Task: estimate the rev-vdW-DF2 result for tellurium (Te) in C2/m (at 0.5 GPa) (remark: doubtful: it relaxed to a cell whose proportions differ from the given one's by over 8%).
Answer: V/N 33 Å^3/atom
In experiments on Te (P3221) at ambient pressure, the volume is 33.77 Å³/atom (diffraction).

Q: What does DFT (PBE) give for ordered Sn0.5Ge0.5Pb2 in P3m1?
A: The V/N is 39 Å^3/atom.

Q: What does DFT-LDA give for ordered SnS1.25Se0.75 in R3m (-0.75% uniaxial strain along [1-100])?
A: The V/N is 24 Å^3/atom.

Q: What does PET-OMat-S+D3(BJ) (machine-learned potential) give for ordered In0.5Ga0.5S in P63mc?
A: The V/N is 24 Å^3/atom.

Task: estimate the DFT (PBEsol) result for ordered Zr0.5Ti0.5Ge0.75Si1.25 in C2.
Answer: V/N 16 Å^3/atom

Task: estimate the SevenNet-0 (machine-learned potential) result for Fe2CoNi in Cm.
Answer: V/N 11 Å^3/atom

Q: What does DFT (r2SCAN) give for ordered SrZr0.5Ti0.5O3 in Amm2 (started as Amm2)?
A: The V/N is 13 Å^3/atom.

Task: estimate the MACE-MPA-0+D3(BJ) (machine-learned potential) result for MgCd2SnO4 in Amm2 (+1% uniaxial strain along [010]) (remark: doubtful: it relaxed to a cell whose proportions differ from the given one's by over 8%).
Answer: V/N 15 Å^3/atom

Task: estimate the DFT (PBE) result for zirconium orthosilicate (ZrSiO4) in P-4m2.
Answer: V/N 11 Å^3/atom
Experimentally, ZrSiO4 (I41/amd) has a volume of 10.95 Å³/atom (diffraction).

Q: What does MACE-MPA-0 (machine-learned potential) give for CoZnO3 in R-3?
A: The V/N is 10 Å^3/atom.

Task: estimate the PET-OMat-S (machine-learned potential) result for orthorhombic perovskite potassium niobium oxide (-0.75% biaxial strain in the (100) plane).
Answer: V/N 14 Å^3/atom
Measurements on unstrained KNbO3 (Amm2) find a volume of 12.94 Å³/atom (diffraction).

Q: What does DFT (PBE) give for barium indium niobate (Ba2InNbO6) in P4/mmm (-1% biaxial strain in the (001) plane)?
A: The V/N is 15 Å^3/atom.